We ran r2SCAN meta-GGA on Na2VSi3O9 [R3] and found that its maximum site-projected spin moment is 1.090 μB.
We ran CHGNet 0.3.0 (machine-learned potential) on SnSi3Ge4 [Amm2] and found that its average volume per atom is 23.8 Å3/atom.
We ran DFT (PBEsol) on Al2 Co1 Ru1 [P4/mmm] (-1.5% strain applied along the [001] axis) and found that its D(E) averaged from about 0.2 eV below to about 0.2 eV above EF is 0.590 states/eV per atom, its ⟨vF⟩ is 3.732 10⁵ m/s, its energy difference ΔE with respect to the unstrained lattice is 2.257 meV/atom and its uniaxial stress (tension positive) is -4.056 GPa.
When Mg5 O6 Zn1 [Cmmm] (at a pressure of 12 GPa) is calculated with DFT (PBEsol), the a-axis lattice constant is 4.133 angstrom, the unit cell dimension b is 12.40 angstrom, the c-axis length is 4.132 angstrom, the density is 4.436 g/cm3, the mean NN distance is 2.057 angstrom and the min. Mg–1NN distance is 2.046 angstrom.
We ran DFT-LDA on Ni3 Sb1 [Pm3̄m] and found that its D(E) averaged from about 0.2 eV below to about 0.2 eV above EF is 0.824 states/eV per atom and its ⟨vF⟩ is 2.819 10⁵ m/s.
When Al1 N2 Sc1 [P3m1] (at a pressure of 5 GPa) is calculated with PBE0, the calculated VBM–CBM gap is 5.46 eV.
We ran DFT (PBE) on Fe2Co3Pt3 [P-4m2] (-2.4% uniaxial strain along [001]) and found that its net magnetization is 1.49 μB/atom.
We ran LDA+SOC on N1 Ti1 [Fm3̄m] (at the lattice parameters of HfN) and found that its D(E) averaged from about 0.2 eV below to about 0.2 eV above EF is 0.540 states/eV per atom and its ⟨vF⟩ is 5.800 10⁵ m/s.
We ran DFT (PBE) on Hf1 O4 Zr1 [P4̄m2] and found that its a-axis lattice constant is 3.609 angstrom, its c-axis length is 5.270 angstrom, its density is 8.072 g/cm3, its mean NN distance is 2.071 angstrom, its min. Hf–1NN distance is 2.066 angstrom and its longest Hf–X distance (X = first-shell neighbor) is 2.066 angstrom.
We ran DFT (PBEsol) on Y2Si2O7 [Fd-3m] (at 6 GPa) and found that its average volume per atom is 9.8 Å3/atom. Measurements on Y2Si2O7 (C2/m) at ambient pressure find a volume of 12.92 Å³/atom (280 K, diffraction).
We ran DFT (PBE) on Bi1 O6 Sc1 Sn2 [Imm2] and found that its average volume per atom is 15.5 Å3/atom.
We ran DFT (PBE) on Fe6 Ni5 Pt1 [P4/mmm] (+1.6% strain along [110], no Poisson relaxation) and found that its D(E) averaged from about 0.4 eV below to about 0.4 eV above EF is 0.810 states/eV per atom, its spin polarisation in the vicinity of the Fermi level is -53.96 %, its maximum site-projected spin moment is 2.744 μB, its energy difference ΔE with respect to the unstrained lattice is 2.208 meV/atom and its uniaxial stress (tension positive) is 3.925 GPa.
When O2 Zr1 [P4₂/nmc] is calculated with vdW-DF-cx, the calculated VBM–CBM gap is 3.92 eV. When O2 Zr1 (P42/nmc) is measured, the band gap is 5.8 eV (tetragonal).
We ran PBE0@PBE on BaAl2SnO6 [R3] and found that its calculated minimum direct energy gap is 4.072 eV.
When Cd5 Te8 Zn3 [Cm] is calculated with Stillinger-Weber (force field), the average volume per atom is 31.8 Å3/atom.
When Pt1 S3 Te1 W1 [P3m1] is calculated with PBE+D3(BJ), the density is 8.536 g/cm3, the mean NN distance is 2.471 angstrom, the a-axis lattice constant is 3.362 angstrom, the c-axis length is 11.98 angstrom and the mean bond length between the Pt site and its 6 nearest neighbours is 2.428 angstrom.